Computed values

1. Be2Hf (P6/mmm): HSE12s atomic volume 13.0 Å³/atom
2. delafossite copper scandium oxide (R-3m): B3LYP atomic volume 13.1 Å³/atom [lab value: volume = 12.75 Å³/atom (diffraction)]
3. 1T'-TaTe2 (C2/m), at 4.5 GPa: r²SCAN+D3(BJ) atomic volume 24.3 Å³/atom [lab value: TaTe2 (C2/m) at ambient pressure: volume = 26.32 Å³/atom (diffraction)]
4. PbHfS3 (R3c), biaxial ε∥ = -0.8%, (0001) plane: r2SCAN atomic volume 23.7 Å³/atom [lab value: unstrained PbHfS3 (Pnma): volume = 23.40 Å³/atom (diffraction)]
5. KTmO2 (R-3m): r2SCAN atomic volume 15.6 Å³/atom
6. Sr3HfMn2O9 (P-3m1): PBEsol atomic volume 11.6 Å³/atom
7. MgBe2S3 (Cc): MS-PBEl atomic volume 17.1 Å³/atom
8. CaNiGa6 (P4/mmm): PBEsol atomic volume 17.4 Å³/atom
9. RhNi4Al5 (P3m1), at 2 GPa: SOGGA atomic volume 12.6 Å³/atom
10. Pt3Cu4 (R3m), biaxial ε∥ = +2%, (0001) plane: MEAM (force field) atomic volume 13.8 Å³/atom
11. Eu3SnZnTe5 (R3m), biaxial ε∥ = +3%, (0001) plane: r2SCAN atomic volume 33.4 Å³/atom
12. CoAg3Cu2 (C2/m), parallel spin configuration: PBEsol atomic volume 13.9 Å³/atom
13. Cs3KF4 (R3m): PBEsol atomic volume 25.2 Å³/atom
14. low-pressure magnesium boronitride: OFR2 atomic volume 12.3 Å³/atom [lab value: volume = 12.46 Å³/atom (diffraction)]
15. KCeRu2O6 (P4/mmm): PBEsol atomic volume 11.8 Å³/atom
16. Sr2SiH8 (C2/m): PBEsol atomic volume 12.7 Å³/atom